Q: What does r2SCAN give for Lu3O4Br (space group P4/mmm, tetragonal) (remark: doubtful)?
A: The hole conductivity effective mass (directional harmonic mean) is 1.184 mₑ.

Task: estimate the r2SCANh result for MnS (space group Cmc21).
Answer: computed electronic band gap 3.58 eV

Q: What does HSE06 give for CdZn6S7 (space group R3m, rhombohedral)?
A: The computed smallest direct gap is 2.764 eV.

Q: What does r2SCAN give for HfTaNi4Si4 (space group Cmmm, orthorhombic) (at p = 10 GPa)?
A: The lattice parameter a is 5.061 Å, the unit-cell edge length b is 9.692 Å, the unit cell dimension c is 5.057 Å, the mass density is 9.459 g/cm³, the avg. NN distance rNN is 2.320 Å and the shortest bond length from Ta to its first coordination sphere is 2.769 Å.

Q: What does PET-MAD-S 1.6+D3(BJ) (machine-learned potential) give for CsSnGaF6 (space group P1) (-2.4% uniaxial strain along [001]) (remark: doubtful: this method may have relaxed the cell to another structure than the given one; without LO-TO splitting)?
A: The highest phonon wavenumber at q = 0 (without LO–TO splitting) is 569 cm-1.

Task: estimate the vdW-DF2 result for PtCuAl2 (space group I4/mmm, tetragonal).
Answer: lowest q = 0 optical phonon frequency ν_opt (minus sign if imaginary) 63.81 cm-1

Q: What does r2SCAN+D3(BJ) give for ZrTe (space group P4/nmm, tetragonal) (ε_biax = -1.2% in the (001) plane) (remark: without LO-TO splitting)?
A: The highest phonon wavenumber at q = 0 (without LO–TO splitting) is 207 cm-1.

Q: What does PBEsol give for TiAu2Zn (space group I4/mmm) (on the lattice of TiPd2Zn)?
A: The electrical resistivity at 300 K is 27.5 uOhm cm.

Task: estimate the PBEsol result for Cs4BeAs2 (space group R-3m, rhombohedral).
Answer: effective mass of electrons 0.29 mₑ

Task: estimate the PBEsol result for YScInN3 (space group I4mm, tetragonal) (ε_biax = +1.6% in the (001) plane).
Answer: cell volume per atom 13.0 Å³/atom

Task: estimate the PET-MAD-S 1.6+D3(BJ) (machine-learned potential) result for Cd3Zn3SeTe5 (space group P3m1, trigonal) (+3% uniaxial deformation along [0001], cell otherwise fixed) (remark: without LO-TO splitting).
Answer: highest phonon wavenumber at q = 0 (without LO–TO splitting) 211 cm-1

Task: estimate the MACE-MPA-0 (machine-learned potential) result for LiIrO2 (space group R-3m, rhombohedral) (remark: without LO-TO splitting).
Answer: highest phonon wavenumber at q = 0 (without LO–TO splitting) 468 cm-1

As measured, unstrained Cu2ZnSnSe4 (I-4) has a highest zone-centre phonon of 236 cm⁻¹ (powder, Raman).
Task: estimate the r2SCAN result for Cu2ZnSnSe4 (space group I-42m) (-1% biaxial strain in the (110) plane) (remark: without LO-TO splitting).
Answer: highest phonon wavenumber at q = 0 (without LO–TO splitting) 231 cm-1

Task: estimate the SevenNet-0 (machine-learned potential) result for Nb9Fe2Ru (space group C2/m, monoclinic) (remark: without LO-TO splitting).
Answer: highest phonon wavenumber at q = 0 (without LO–TO splitting) 181 cm-1

Q: What does HSE06 give for Sr4Br7Cl (space group Pm, monoclinic)?
A: The mass density is 3.705 g/cm³, the avg. NN distance rNN is 3.068 Å, the lattice parameter a is 7.771 Å, the unit-cell edge length b is 4.751 Å, the unit cell dimension c is 11.47 Å and the β (conventional cell) is 90.13 degrees.

Q: What does PET-OMAD-S (machine-learned potential) give for Cd2HgSTe2 (space group Cm, monoclinic) (remark: without LO-TO splitting)?
A: The highest phonon wavenumber at q = 0 (without LO–TO splitting) is 256 cm-1.